DFT results

Ba3Cu2O5 (Pmmn); DFT-r2SCAN; volume: 16.8 Å³ per atom
NiGeO2 (P1); DFT-HSE06; volume: 13.0 Å³ per atom
Rh2WO6 (P4_2/mnm, tetragonal); r²SCAN+U; volume: 10.8 Å³ per atom
Zr2SnO6 (P2_1/c, monoclinic); r²SCAN+rVV10; volume: 11.7 Å³ per atom
Hf2TeO6 (C2/c, monoclinic); r²SCAN+rVV10; volume: 12.5 Å³ per atom
cobalt orthoborate kotoite; r²SCAN+U; volume: 9.5 Å³ per atom [experimental value: volume 9.49 Å³/atom (diffraction)]
BaLa3Y2ScHfO12 (P2_1, monoclinic); DFT-r2SCAN; volume: 14.6 Å³ per atom
Sc2SnO5 (Pbcn, orthorhombic), spin polarization neglected; DFT-r2SCAN; volume: 13.3 Å³ per atom
YSc4N5 (P-3m1, trigonal); DFT-r2SCAN; volume: 12.0 Å³ per atom
NaMgTiTaO6 (R3, rhombohedral); DFT-PBEsol; volume: 10.9 Å³ per atom
ZrFeRu2B4 (P-6m2, hexagonal); DFT-r2SCAN; volume: 10.8 Å³ per atom
CsCeCl3 (Pnma); r²SCAN+U; volume: 35.7 Å³ per atom
NiVF4 (P-42_1m, tetragonal); r²SCAN+U; volume: 11.8 Å³ per atom
W4MnSi2 (C2/m, monoclinic); DFT-r2SCAN; volume: 14.3 Å³ per atom
BiMoSbSe5 (P1, triclinic); r²SCAN+rVV10; volume: 27.3 Å³ per atom
GeIr2O7 (P2_1/c, monoclinic); r²SCAN+rVV10; volume: 10.1 Å³ per atom
La2SnO5 (Pccn, orthorhombic); r²SCAN+rVV10; volume: 13.8 Å³ per atom
Sr6Ge (C2/m); DFT-r2SCAN; volume: 46.6 Å³ per atom
boron trifluoride (BF3) (P4_12_12, tetragonal); r²SCAN+rVV10; volume: 12.6 Å³ per atom [experimental value: BF3 (P-1): volume 14.54 Å³/atom (diffraction)]
MoMnGe (Pnma, orthorhombic); DFT-PBEsol; volume: 13.6 Å³ per atom
Nd2Pd3Sb4 (P2_1/m, monoclinic); r²SCAN+rVV10; volume: 23.1 Å³ per atom
ScF3 (P6322); DFT-r2SCAN; volume: 13.6 Å³ per atom [experimental value: ScF3 (Pm-3m): volume 16.15 Å³/atom (300 K, diffraction)]
CuHfTaTe5 (C2/m, monoclinic); r²SCAN+rVV10; volume: 28.4 Å³ per atom
Ti2RuO6 (P-31m, trigonal); DFT-r2SCAN; volume: 10.2 Å³ per atom